First-principles data

HSE06 predicts that MgHgAu4O8 (P2/c) has a calculated smallest direct band-gap energy Eg,dir of 2.66 eV.

r²SCAN gives Ir1 Re1 (P-6m2) a modulus of rigidity (G) of 222 GPa and a modulus of elasticity of 561 GPa.

Experimentally, Ru1 Si1 (P213) has a band gap of 0.31 eV (activated resistivity). HSE06+D3 predicts that Ru1 Si1 (F-43m) has a calculated energy band gap of 0.63 eV.

r²SCAN gives Ca3 Fe2 O7 (Cmc21) an E_f of -2.43 eV per atom.

r2SCAN+rVV10 predicts that tetragonal PbTiO3 (P4mm) has a magnetization M of 0.00 μB/atom.

In experiments on LiBr (Fm-3m), the density is 3464 kg/m³ (298 K) and the cohesive energy is 622.48 kJ/mol (standard enthalpy of atomisation at 298 K). r²SCAN predicts that wurtzite LiBr has a theoretical density of 2.88 g/cm3, an energy relative to the most stable decomposition products of -922 meV per atom and an atomisation energy per atom of 3.20 eV per atom.

r2SCAN, at 300 K with vibrations predicts that Hf3 Ni2 Ta1 (Fd-3m) has an equilibrium volume at 300 K (r2SCAN + phonons) of 17.43 Å^3/atom.

Boltzmann equation in PET-MAD, on a structure that the potential relaxed and DFT didn't predicts that Cu1 O5 Pd4 (P42/m) (temperature: 300) has an average lattice thermal conductivity at 300 K from the Boltzmann transport equation with a machine-learned potential of 35.39 W m-1 K-1, a phonon thermal conductivity in the direction of highest conductivity at 300 K from Boltzmann transport calculations with an ML potential of 37.44 W m-1 K-1, a lowest directional lattice thermal conductivity at 300 K from the Boltzmann transport equation with a machine-learning interatomic potential of 34.36 W m-1 K-1, a max/min LTC anisotropy at 300 K (MLIP-BTE) of 1.09, an isotopically pure mean κL at 300 K (MLIP, BTE) of 37.46 W m-1 K-1 and an avg. phonon linewidth/frequency (300 K, BTE, ML potential) of 0.60 %.

r²SCAN gives Ga1 P1 Y2 (Cmcm) a theoretical density of 4.90 g/cm3, an energy relative to the most stable decomposition products of 12 meV per atom, an atomisation energy per atom of 4.92 eV per atom and an electronic DOS g(EF) of 0.41 per eV per atom.

r2SCAN+rVV10 gives ordered Mg0.5Zn0.5Se (R3m) a volume per atom of 24.2 Å^3/atom.

r²SCAN predicts that Be2 Li5 Si2 (P-3m1) has a compression modulus of 54 GPa.

RPBE against the same mixture relaxed again gives Cu9 Sr1 Zn4 (I4/mcm) (compare: mixture) an E_RPBE(compound) − E_RPBE(competing-phase mixture) of -10 meV per atom.

r2SCAN, from the optical spectrum gives δ-NiIn (Pm-3m) a plasma frequency of the Drude term of 6.98 eV.

r2SCAN+rVV10 predicts that Au1 Ga1 O2 (R-3m) has a magnetization M of 0.00 μB/atom.

perturbation theory (r2SCAN) gives marcasite-type RuTe2 (Pnnm) (temperature: 900, bands: hse06, carriers: electrons, doping: 19) a high-frequency dielectric constant used as input to AMSET of 17.7.

r²SCAN predicts that Au3 Mg1 (Pm-3m) has a current spin polarization P (majority minus minority) of 0.00 %, a minimum plasma frequency over all directions of 8.51 eV, a highest Drude plasma frequency along any direction of 8.51 eV, a ρλ figure of merit of 8.8 10⁻¹⁶ Ω m², a best-axis resistivity scaling figure of merit ρ0 × λ of 8.8 10⁻¹⁶ Ω m² and a resistivity–mean free path product along the least favorable axis of 8.8 10⁻¹⁶ Ω m².